First-principles data

Ni2PtCu2Al5 (110) in P4/mmm
functional: r²SCAN
remark: on (110), next to Al, Cu and Ni
r2SCAN energy of H2 fragments coadsorbed on neighboring sites: -0.58 eV

LiB26N26 in P-1
functional: r2SCAN+D4
remark: the magnetic order is undecided
magnetic moment per atom: 0.02 μB/atom

Rh2Cu2Zn2Ge (110) in I4/mmm
functional: r²SCAN
remark: on (110), next to Cu and Rh
r2SCAN energy of H2 fragments coadsorbed on neighboring sites: -0.65 eV

Mg16Cd7SnSe8S16 in P1
functional: HSEsol
magnetic moment per atom: 0.00 μB/atom

GePoO4 in I41/amd
functional: r²SCAN
volume per atom: 13.3 Å³ per atom

CsPtGa4Sn2 in P4/mmm
functional: r2SCAN+rVV10
magnetic moment per atom: 0.00 μB/atom

La2Cu2Pb (041) in Cmmm
functional: r²SCAN
γ_surf: 0.79 J/m^2

NiPd4InAs in P4/mmm
functional: r²SCAN
volume per atom: 15.6 Å³ per atom

Sr2BeAs2 in Pmmn
functional: r2SCAN+rVV10
ρ: 4.40 g/cm3
energy relative to competing phases: 30 meV/atom
energy of cohesion: 3.87 eV/atom

HfTi3Si4 in Pm
functional: r²SCAN
ρ: 5.88 g/cm3
energy relative to competing phases: 16 meV/atom
energy of cohesion: 5.69 eV/atom
total DOS at the Fermi energy: 0.24 per eV per atom

NaV3N4 in P-3m1
functional: r²SCAN
ρ: 5.12 g/cm3
energy relative to competing phases: 186 meV/atom
energy of cohesion: 5.23 eV/atom
total DOS at the Fermi energy: 0.29 per eV per atom

ThRu3 in Pmma
functional: r²SCAN
ρ: 12.32 g/cm3
energy relative to competing phases: 106 meV/atom
energy of cohesion: 6.37 eV/atom
total DOS at the Fermi energy: 0.74 per eV per atom

Mg4ZnO5 in I4/m, (001) surface
functional: r2SCAN+rVV10
γ_surf: 1.22 J/m^2

Cu2BeGeSe4 in I-42m
functional: r²SCAN
theoretical band-gap energy: 0.00 eV

GeNb6O16 in P-1
functional: r²SCAN
theoretical band-gap energy: 2.14 eV

Mn4BBi2 in I4/mcm
functional: r2SCAN, with faces that a learned potential relaxed and DFT didn't
E_f (5 nm NP, from slabs relaxed by MLIP, not DFT): 0.123 eV/atom

AgVMoTeO8 in P21/c
functional: r²SCAN
magnetic moment per atom: 0.00 μB/atom

ZnTa2O6 in P42/mnm
functional: HSE06 (on a learned potential's structures, which DFT didn't relax again where its forces were small, with any size correction from that potential's own relaxations, and in HSE06's lattice)
remark: here with no correction for the supercell's size
O vacancy migration barrier along the lowest-energy path (HSE06): 0.87 eV

Cu4Al20TeS31 in R3m
functional: DD-r2SCANH with spin-orbit coupling
theoretical band-gap energy: 2.68 eV

Lu2YSiC in Cmcm
functional: GGA-PBEsol
remark: the magnetic order is undecided
largest atom-resolved magnetic moment: 0.09 Bohr magnetons
magnetisation μ_0M: 0.08 T
unsigned degree of spin polarisation at E_F: 13 %

KNbSe2 (0001) in R3m
functional: r2SCAN+rVV10
remark: may be polar
γ_surf: 0.64 J/m^2

TiWO5 in P21
functional: GGA-PBEsol
magnetic moment per atom: 0.00 μB/atom

NbFe2 (211) in Fd-3m
functional: r²SCAN
work function Φ: 4.12 eV

CsNbTeO6 in Imma
functional: HSE06
formation energy from the elements: -1.93 eV/atom

U4Hf3P8 in R-3m
functional: r²SCAN
theoretical band-gap energy: 0.00 eV

Hf20C16Sb8I (0001) in P-3m1
functional: r2SCAN+rVV10
γ_surf: 0.16 J/m^2

Mg4B6O13 in I-43m
functional: HSE06
theoretical lowest direct bandgap: 6.96 eV

Li2Mg2Sb2H in P-42m, no spin
functional: r2SCAN+rVV10
ρ: 3.47 g/cm3
energy of cohesion: 2.67 eV/atom

Zr9Ta7N24 in R-3
functional: r²SCAN
formation energy from the elements: -1.54 eV/atom

RhTe in P63/mmc
functional: r2SCAN+rVV10
ρ: 9.70 g/cm3
energy relative to competing phases: 51 meV/atom
energy of cohesion: 4.52 eV/atom
total DOS at the Fermi energy: 0.57 per eV per atom

cubic MnV2O4
functional: SCAN
volume per atom: 10.8 Å³ per atom
expt.: volume = 11.04 Å³/atom (diffraction)

MgZn3Te4 in I-42m
functional: HSE06
theoretical band-gap energy: 2.39 eV
expt.: MgZn3Te4 (alloy, F-43m): band gap = 2.4 eV (UV-vis-NIR transmittance)